* In₂Ga₂Al₃Sb₇ (R3m): TASK harmonic mean of the directional hole effective masses 0.146 m_e, median optical transition energy E_med 4.248 eV
* AuSn (P2₁/m): r²SCAN atomic volume 22.3 Å³/atom [expt.: AuSn (P63/mmc): volume 22.35 Å³/atom (diffraction)]
* Y₂ScZn₆Al₆ (Fmmm), +2.4% strain applied along the [001] axis: r2SCAN+rVV10 atomic volume 17.8 Å³/atom
* Fe3Co3Pt2 (Fmmm), -0.75% biaxial strain in the (010) plane: PBEsol net magnetization 1.69 μ_B/atom